First-principles data

[LDA] CuBiBr2I2 (P2/m), at 1.5 GPa (remark: doubtful: the gap is so narrow that the bands may be inverted): hole effective mass m_h* harmonically averaged over directions = 0.678 m0
[GGA-PBE] PbSiC2 (R3m), -2% biaxial strain in the (0001) plane: hole effective mass m_h* harmonically averaged over directions = 0.243 m0, E_strain = 12.18 meV/atom, average of the two in-plane principal stresses (tension taken as positive) = -6.945 GPa
[rev-vdW-DF2] Pb4SSe2Te (Pm, no. 6): electron effective mass = 0.37 m0
[GGA-PBE] RuCoPtSi6 (Imm2, no. 44), (100)-plane biaxial strain: +1.5%, cell clamped out of plane: average nearest-neighbour interatomic distance = 2.369 Å, shortest center-to-vertex distance in the Co coordination polyhedron = 2.323 Å, longest Co–neighbour distance in the first coordination sphere = 2.354 Å
[LAK] AgHgAsS3 (Cc), -3% biaxial strain in the (001) plane: electron effective mass = 1.03 m0
[PBE+D3(BJ)] TiReS3Se (P3m1, no. 156), under biaxial strain of -1% in the (0001) plane: magnetic moment per atom = 0.05 μB/atom
[GFN1-xTB (tight binding)] In3GaN4 (P-43m), +1.2% biaxial strain in the (110) plane: mean atomic volume = 16.3 Å3/atom
[PET-MAD-S 1.6 (machine-learned potential)] Ga2AlNSb2 (I-4m2): min. optical phonon freq. at Γ (imag. as negative) = 45.46 1/cm
[GGA-PBE] chalcopyrite MgSnAs2: theoretical energy gap = 0.39 eV
[HSE06@PBE] MgZn2S3 (P3m1, no. 156): theoretical energy gap = 3.53 eV
[PBE+D3(BJ)] Sb2Se2Te (R3m), -1% biaxial strain in the (0001) plane: lattice parameter a = 4.067 Å, c-axis length = 28.89 Å, density ρ = 6.369 g/cm3, average nearest-neighbour interatomic distance = 2.900 Å, shortest center-to-vertex distance in the Se coordination polyhedron = 2.813 Å, longest Se–neighbour distance in the first coordination sphere = 2.998 Å [experiment: unstrained Sb2Se2Te (R3m): a = 4.112, c = 29.495 Å (diffraction)]
[PBEsol+SOC] CuCdAsBr, nanosheet, in the CuZnAsBr lattice: workfunction = 4.99 eV
[WC] InAlPSb (P-4m2, no. 115): Voigt–Reuss–Hill shear modulus = 29.33 GPa, VRH-averaged elastic modulus E = 75.60 GPa, elastic stiffness constant C11 = 106.6 GPa, elastic stiffness constant C12 = 27.19 GPa, elastic stiffness constant C13 = 45.96 GPa
[GGA-PBE] rock-salt HfC, uniaxial strain ∥ [001]: -2%: average DOS within approximately ±0.2 eV of the Fermi level = 0.140 states/eV per atom, E_strain = 8.000 meV/atom, axial stress under uniaxial loading (tensile positive) = -10.54 GPa
[PBE+D3(BJ)] TaPtAs2Br2 (Pm, no. 6), uniaxial strain ∥ [010]: -0.5%: lattice parameter a = 5.923 Å, b lattice parameter = 3.244 Å, c-axis length = 7.460 Å, density ρ = 8.537 g/cm3, average nearest-neighbour interatomic distance = 2.577 Å, shortest center-to-vertex distance in the Ta coordination polyhedron = 2.607 Å
[SevenNet-l3i5 (machine-learned potential)] AlNbO4 (P-4m2): heat of formation = -2.51 eV atom⁻¹
[MACE-MPA-0 (machine-learned potential)] WCrO6 (P4/mmm): bulk modulus = 136 GPa
[GGA-PBEsol] Ta3Al5 (Pmmm), +1% biaxial strain in the (001) plane: average DOS within approximately ±0.2 eV of the Fermi level = 0.534 states/eV per atom
[GGA-PBEsol] GeSb2SeTe3 (Imm2, no. 44): mean atomic volume = 30.0 Å3/atom
[GGA-PBE] NbP (Fm-3m, no. 225): heat of formation = -0.64 eV atom⁻¹
[SCAN] BeSe (Fm-3m, no. 225): energy difference ΔE with respect to the zincblende phase = 607.5 meV/atom
[GFN1-xTB (tight binding)] ordered Si0.5Ge0.5 (Imm2, no. 44), under biaxial strain of -1% in the (001) plane: min. optical phonon freq. at Γ (imag. as negative) = 52.15 1/cm
[PET-OMAD-S (machine-learned potential)] VWCP (R3m, no. 160): Voigt–Reuss–Hill shear modulus = 80.24 GPa, VRH-averaged elastic modulus E = 215.5 GPa, elastic stiffness constant C11 = 336.7 GPa, elastic stiffness constant C12 = 127.2 GPa, elastic stiffness constant C13 = 199.6 GPa, elastic stiffness constant C33 = 344.6 GPa
[GGA-PBE] HgZn7SeTe7 (Pm, no. 6), uniaxial strain ∥ [001]: -2%: hole effective mass m_h* harmonically averaged over directions = 0.192 m0, E_strain = 2.942 meV/atom, axial stress under uniaxial loading (tensile positive) = -1.529 GPa
[RPBE] ordered MgS0.5Te0.5 (R3m, no. 160): electron effective mass = 0.24 m0
[LDA] TiNiAl (Amm2, no. 38): heat of formation = -0.51 eV atom⁻¹
[HSE] MoO3-II: theoretical energy gap = 3.08 eV [experiment: MoO3 (Pnma): band gap = 2.9 eV (crystalline)]
[GGA-PBEsol] ZnV2O6 (C2, no. 5): lattice parameter a = 9.836 Å, b lattice parameter = 3.617 Å, c-axis length = 6.729 Å, density ρ = 3.674 g/cm3, average nearest-neighbour interatomic distance = 1.735 Å, cell angle beta (conventional cell) = 96.16 degrees [experiment: density = 4350 kg/m³]
[TPSS] W3Ti2Si4 (C2/m, no. 12) (remark: doubtful: it includes the strain energy of another functional's geometry): heat of formation = -0.25 eV atom⁻¹
[GGA-PBEsol] CoAl (Pmm2, no. 25), uniaxial strain ∥ [001]: -2.25%: average DOS within approximately ±0.2 eV of the Fermi level = 0.971 states/eV per atom, spin polarization near the Fermi level = -40.73 %, maximum local spin moment = 1.024 μB
[MS2] AgPd2AuSb2 (P3m1, no. 156): average DOS within approximately ±0.2 eV of the Fermi level = 0.425 states/eV per atom
[GGA-PBE] Ga6PNAs3Sb (Cm), +1% biaxial strain in the (010) plane: average DOS within approximately ±0.4 eV of the Fermi level = 0.092 states/eV per atom, E_strain = 1.931 meV/atom, average of the two in-plane principal stresses (tension taken as positive) = 1.331 GPa